Calculated properties

According to PBE, V₂STe₂ [P3m1] has a total magnetic moment per atom of 0.00 Bohr magnetons per atom.
At the r2SCAN level, Zn2MnP2O9 [I4cm] shows a total magnetic moment per atom of 0.21 Bohr magnetons per atom.
According to RPBE, a nanosheet of cadmium fluoride (+3.2% uniaxial strain along a shortest lattice vector) (remark: without LO-TO splitting) has an ω_max(Γ) of 307 cm-1.
At the GFN1-xTB (tight binding) level, Si₈CGe₇ [Amm2] (-1% uniaxial strain along [100]) shows a mean atomic volume of 21.1 A^3/atom.
At the r2SCAN level, cubic spinel cobalt ferrite shows a total magnetic moment per atom of 1.86 Bohr magnetons per atom. As measured, it has a saturation moment per atom of 0.529 μB (spinel, 0 K).
According to MACE-MPA-0 (machine-learned potential), scandium borate [Pmmn] has a mean atomic volume of 10.8 A^3/atom. As measured, ScBO3 (R-3c) has a volume of 9.93 Å³/atom (diffraction).
At the HSE06@PBE level, WMo₃S₈ [Pmm2] shows a calculated electronic band gap of 1.29 eV.
According to PBE, Nd2Mn6Rh6P7 [P-1] has an enthalpy of formation of -0.76 eV per atom.
At the r2SCAN+rVV10 level, cubic zirconium nitride shows a calculated electronic band gap of 0.00 eV. Experiment gives it a band gap of 0 eV (NaCl type, a metal, no gap).
According to PBE, LaCuNCl [R3m] (at 1.5 GPa) (remark: without LO-TO splitting) has an ω_max(Γ) of 648 cm-1.
According to PBE, Na₂InScF₆ [Fm3̄m] (remark: doubtful: it includes the strain energy of another functional's geometry) has an enthalpy of formation of -2.82 eV per atom.
According to LDA, Hg₆S₂SeTe₃ [Cm] has a theoretical density of 8.100 g/cm^3, an average nearest-neighbor distance ⟨dNN⟩ of 2.616 Å, an a-axis lattice constant of 16.17 Å, a b of 4.375 Å, a c-axis length of 10.41 Å and an interaxial angle β in the conventional cell of 105.7 degrees.